Calculated properties

1. Cd5Se3Te2 in I-4m2: r2SCAN+D3(BJ) calculated largest gap near EF 0.918 eV, calculated energy separation between the highest filled and lowest empty states 0.918 eV; vs lab value: CdSe0.6Te0.4 (hexagonal, P63mc): band gap = 1.55 eV (film, optical absorption)